DFT results

Compound; Symmetry; System; Theory; Remark; Result; lab value
sapphire (Al2O3); -; interstitial H atom, ground-state configuration along the migration path; DFT-r2SCAN; not checked against measurements; "charge-state -1 relaxation volume, Fermi level pinned to the valence band edge 5.3 Å³; relaxation volume ΔV_rel of the -1 charge state, Fermi energy at the conduction band edge -2.7 Å³"; -
gaseous SiMe2(iPr); -; name: isopropyldimethylsilicon; ωB97M-V//ωB97X-D3(BJ); -; "Si(3p) character of the attached electron's orbital at the anion's equilibrium geometry 60 %; Si(3s) character of the attached electron's orbital at the anion's equilibrium geometry 18 %; H(1s) character of the attached electron's orbital at the anion's equilibrium geometry 9 %; C(2p) character of the attached electron's orbital at the anion's equilibrium geometry 7 %; r_rms of the extra electron's orbital in the relaxed anion 2.0 angstrom"; -
BH on the (211) surface of rhodium; -; -; r2SCAN+rVV10//rev-vdW-DF2; "the same calculation in rev-vdW-DF2 missed its lab check; the slab's lower magnetic state isn't used"; formation energy (reference species: BH3(g), H2(g)) -2.70 eV; -
tetragonal niobium arsenide (NbAs); I41md, No. 109; freestanding 0.68-nm-thick (112)-oriented thin film, 6 atomic layers thick, inequivalent surfaces, Nb termination on top, current in the [1-10] direction at 300 K; DFT-r2SCAN; "not checked against measurements; magnetic here, unlike the bulk, perhaps spuriously; functionals differ widely on its moments"; "ballistic conductance per unit width for a Fermi level shift of -0.2 eV 1.83 G₀/nm; ballistic conductance per unit width for a Fermi level shift of -0.1 eV 0.961 G₀/nm; ballistic conductance per unit width for a Fermi level shift of +0.1 eV 0.885 G₀/nm; ballistic conductance per unit width for a Fermi level shift of +0.2 eV 1.58 G₀/nm"; -
gas-phase dissociative electron attachment e⁻ + AlPhCl2 → AlCl2⁻ + Ph; -; -; CCSD(T)//ωB97X-D3(BJ); not checked against measurements; 0 K thermochemical threshold energy 1.74 eV; -
amorphous Si3N4 with surface densities of 4.3 NH2 and 4.3 NH per nm²; -; (2,4-dimethylpentadienyl)(ethylcyclopentadienyl)ruthenium adsorbed, A = 1.16 nm² per cell; r2SCAN+rVV10; "not checked against measurements; one patch of a glass that a learned potential made; the slab has a lower form"; adsorption energy for molecular (undissociated) adsorption, negative if favorable -0.96 eV; -
2H-MoS2:V (P63/mmc, [V] = 7.7×10²⁰ cm⁻³, 4.17% of Mo sites); -; bulk layered material, ordered neutral dopants, lattice constants fixed at pristine r2SCAN+rVV10 values, SOC neglected; HSE06 on r2SCAN+rVV10 geometries; not checked against measurements; "folding-corrected band slope dE/dk at the Fermi surface relative to the undoped band's 0.99; spectral weight of the unfolded band at the Fermi surface 85 %; V-projected weight of the band at E_F 9.9 %; projection of the pristine host band onto the atom the dopant replaces, at the Fermi surface 2.9 %"; -
gas-phase dissociative ionization e⁻ + tBuNHNH2 → (CH3)2CNHNH2⁺ + CH3 + 2 e⁻; -; parent molecule: tert-butylhydrazine; r2SCAN-D4//ωB97X-D3(BJ); -; 0 K thermochemical threshold energy 8.22 eV; -
O in place of one Cu atom 3.6 Å below the Cu(100) surface; -; O relaxes off the site; r2SCAN+rVV10 on rescaled rev-vdW-DF2 geometries; the same calculation in rev-vdW-DF2 missed its lab check on pure metals; "formation energy of substitutional O on the Cu site relative to H2O(g) − H2(g) and Cu(s) 2.73 eV; E_segr from a like site at 5.4 Å depth to this site (negative if exothermic) 0.06 eV"; -
a shorted capacitor of polar (Pca21) Hf0.5Zr0.5O2 (001) between Mo(110) electrodes; -; 8 cation planes thick, ordered alloy, bcc Mo strained to fit the film, single domain, polarization counted from cubic fluorite, with Si in place of all the outermost cations at its top interface, polarized away from the top interface; r2SCAN+rVV10; not checked against measurements; change in the top electron barrier on going from the stoichiometric to the off-stoichiometric interface -0.13 eV; -
B20 CoSi; P213, No. 198; substitutional Zr impurity at the Co site; RPBE; not checked against measurements; "defect relaxation volume 17.9 Å³; local magnetic moment on the solute atom 0.0 Bohr magnetons; ΔM_tot (defective minus pristine cell) 0.0 Bohr magnetons; biaxial strain coefficient of the formation energy, (001) plane, tensile strain positive -279 meV/%; strain derivative of the defect formation energy under uniaxial tension along [100] -100 meV/%"; -
dissociative ionization of gaseous ZnBrI into ZnI + Br⁺ + 2 e⁻ by electron impact; -; -; ωB97M-V//ωB97X-D3(BJ); not checked against measurements; 0 K thermochemical threshold energy 15.44 eV; -
tetragonal (P42/nmc) HfO2 with V on 3.12% of the cation sites and N on 1.56% of the anion sites; -; stress-free, one quasi-random Hf31VO63N cell; r2SCAN+rVV10; the tetragonal cell is distorted, and is tetragonal only on average; "density 10.315 g/cm³; effective IR-active phonon frequency 256 cm^-1"; -
gaseous Te(OH)2; -; name: dihydroxotellurium; ωB97X-D3(BJ); -; "distance from central Te to ligand O 1.945 angstrom; O–Te–O interatomic angle 98 °"; -
loss of H⁺ from gas-phase LaHCl2⁺ leaving neutral LaCl2; -; -; ωB97M-V//ωB97X-D3(BJ); not checked against measurements; fragmentation energy at 0 K 7.65 eV; -
gaseous Re(O)Me; -; name: methyloxorhenium; ωB97M-V//ωB97X-D3(BJ); a ground state's spin is unsure; "Re(5d) character of the attached electron's orbital at the anion's equilibrium geometry 59 %; O(2p) character of the attached electron's orbital at the anion's equilibrium geometry 27 %; weight of the relaxed anion's excess-electron orbital outside the span of the occupied free-atom shells 11 %; r_rms of the extra electron's orbital in the relaxed anion 1.6 angstrom"; -
loss of one H atom from adsorbed CHCHC to the surface, forming CHCC* and H*, on Al-terminated Al3Ta(110); -; -; r2SCAN+rVV10//rev-vdW-DF2; not checked against measurements; surface reaction energy ΔE, each adsorbate in its own cell 0.27 eV; -
4H-SiC; P63mc, No. 186; substitutional Rh impurity at the C site, polytype 4H, cubic (k) C site, charge state +1, direction-averaged, carrier scattering of phonons omitted; PBEsol (partly with r2SCAN force constants) + T-matrix and Boltzmann transport; "the same calculation in r2SCAN missed its lab check on dopants that give free carriers; the defect's scattering is probably a little low; from a small supercell, whose images affect the defect strongly"; "n_defect for a 10% reduction in κ_L at room temperature 1e+18 per cm³; n_defect for a 50% reduction in κ_L at room temperature 2.7e+19 per cm³"; -
bare Ru(0001); -; "reaction Hf(NMe2)4 → C8H23HfN4* + H* (by C-H scission; Hf(NMe2)4 = tetrakis(dimethylamido)hafnium) at a full inhibitor layer of thiophene (bound by thiophene → C4H4S*; 2.5 per nm²), 1.57 nm² cell, gas at 10 Pa"; transition-state theory on optB88-vdW//r2SCAN+rVV10; "not checked against measurements; assumes that the H is carried off; with estimated vibrations"; "log₁₀ of the net reaction rate per surface site (s⁻¹) at 150 °C, side reactions ignored 0.9; log₁₀ of the net reaction rate per surface site (s⁻¹) at 250 °C, side reactions ignored -0.6; log₁₀ of the net reaction rate per surface site (s⁻¹) at 350 °C, side reactions ignored -1.5"; -
cubic Mo; Im-3m, No. 229; interstitial H atom, supercell with 108 lattice sites; DFT-r2SCAN; -; "net Bader charge of hydrogen -0.53 e; closest H-Mo contact 1.84 angstrom; CN(H) 4; defect relaxation volume 3.1 Å³; minimum elastic dipole eigenvalue P_min 4.8 eV; intermediate principal component of the force-dipole tensor 5.4 eV"; -
one Li atom on free-standing nanoporous graphene with a pore made by removing one carbon hexagon, its 6 rim atoms replaced by N; -; at the relaxed adatom position; r2SCAN+rVV10; this method missed its lab check; magnitude of z relative to the sheet midplane 0.00 angstrom; -
amorphous In-Ga-Zn-O (In:Ga:Zn = 1:1:4); -; "In atom (neighbours O at 2.10, 2.12, 2.14, 2.24, 2.46 and 2.50 Å; nearest metal Zn at 3.05 Å; 4.4 Å from the defect) at an O vacancy (charge +1; the missing O was bonded to 1 In and 2 Zn; nearest metals Zn at 1.6 Å, Zn at 1.7 Å, Zn at 2.7 Å, In at 3.0 Å and In at 3.1 Å)"; DFT-r2SCAN; "a learned potential made the glass; it may ionize in a larger cell; this form is never the stable one in HSE06"; "l = 0 component of the spin population in the atom's PAW augmentation sphere 0.001 electrons; l = 1 projected spin population in the atom's PAW augmentation sphere 0.000 electrons; d component of the site-projected spin magnetisation (PAW sphere) 0.000 electrons"; -
interstitial O in amorphous Ga-Zn oxide (Ga:Zn = 1:5); -; at a site where it rests at charge 0 as a peroxide ion, with O bonded to Zn at 2.03 Å, Zn at 2.04 Å, Zn at 2.06 Å, and O bonded to Zn at 1.93 Å, Zn at 2.10 Å; DFT-r2SCAN; "a learned potential made the glass; not checked against measurements, and a related check on crystals missed; a single hole may be bound too weakly; one site in one model"; "(-/0) acceptor level below the conduction band 0.79 eV; (2-/-) double acceptor level below the conduction band 0.65 eV; (-/0) acceptor level above the valence band 0.59 eV; (2-/-) double acceptor level above the valence band 0.74 eV"; -
Rh_4 cluster on 1L-MoTe2; -; lowest-lying isomer found, unreacted with the support; DFT-PBEsol; "the same calculation in r2SCAN+rVV10 missed its lab check; the flat form isn't level"; "island binding energy per atom with respect to well-separated adatoms (> 0 if bound) 0.65 eV; E_f/atom, referenced to the bulk metal 2.10 eV; average energy per atom needed to remove all atoms of the cluster from the surface to vacuum as free atoms 4.58 eV; splitting energy into 2-atom + 2-atom adsorbed clusters -0.35 eV"; -
Cu3P; P63cm; -; rev-vdW-DF2; -; cell volume per atom 12.5 A^3/atom; volume = 12.48 Å³/atom (diffraction)
third transition state in the aqueous cleavage of the Si-N bond of Si(NH2)3-NHSiF3 (a cluster model of silicon nitride) by water; -; "3 further explicit waters, in pure water, associative path; at this point: Si-N breaks"; ωB97M-V/SMD//B3LYP-D4; -; "Si-N Wiberg bond order (bond to the leaving group) 0.11; IAO partial charge of the central Si 1.80 e; IAO-derived partial atomic charge on the N being displaced -1.26 e"; -
the reaction Zn(N(CH3)2)(C2H5)* → Zn(C2H5)* + N(CH3)2* on W(110); -; -; RPBE//rev-vdW-DF2; this method puts whole depositions too far uphill; surface reaction energy ΔE, each adsorbate in its own cell -0.55 eV; -
tetragonal Mg2Rh intermetallic; I4/mmm, No. 139; after r2SCAN structural relaxation; HSE06 + Boltzmann transport with a constant mean free path; the same calculation in r2SCAN missed its lab check; "ordinary R_H at 295 K (H ∥ a, low-field limit, negative if electron-like) 0.555 ×10⁻¹⁰ m³/C; ordinary Hall resistivity per unit field ρ_H/B at 295 K for weak B along c (negative for electron-like conduction) 3.73 ×10⁻¹⁰ m³/C; ordinary ⟨R_H⟩ (295 K, B → 0, orientation average) 1.61 ×10⁻¹⁰ m³/C"; -
rutile-structured TiO2 with 2 aluminum substituted for titanium and 1 missing oxygen atom per 16 formula units; -; lowest arrangement found, (100) film at -2% biaxial strain, space group Cm, the ideal rutile cell's axes; DFT-PBEsol; "not checked against measurements; the rutile cell can't hold a distortion that may lower it; undoped rutile TiO2 comes out much too soft; includes local shifts around the defects"; "average polar displacement of Ti along a 0.038 angstrom; average polar displacement of Ti along b 0.034 angstrom; average polar displacement of Ti along c 0.000 angstrom"; -
gaseous SeMeBr⁺; -; doublet, cation of: bromo(methyl)selenium; ωB97X-D3(BJ); -; "d(Se–C) 1.920 angstrom; d(Se–Br) 2.211 angstrom; bromine–selenium–carbon angle 101 °"; -
the aqueous cleavage of the Ge-S bond of Ge(OH)3-SGeH3 (a cluster model of sulfur-passivated germanium) by acid hydrolysis with H3O⁺; -; 3 further explicit waters, etchant at 1 mol/L, an alternative to the lowest path found, associative path; ωB97M-V/SMD//B3LYP-D4; "this method missed its lab check; probably too high, as the hydronium must stay beside the bond"; Gibbs free energy of activation ΔG‡ at 25 °C for the greatest climb from the reactants or any previously reached minimum 105.2 kJ/mol; -
cubic Si; Fd-3m, No. 227; under [100] uniaxial tensile stress; DFT-r2SCAN; -; "deformation energy ΔE at 15% strain in tension 193.8 meV per atom; deformation energy ΔE at 17.5% strain in tension 261.5 meV per atom; deformation energy ΔE at 20% strain in tension 337.2 meV per atom; deformation energy ΔE at 22.5% strain in tension 419.1 meV per atom; deformation energy ΔE at 25% strain in tension 505.0 meV per atom; deformation energy ΔE at 27.5% strain in tension 592.8 meV per atom"; -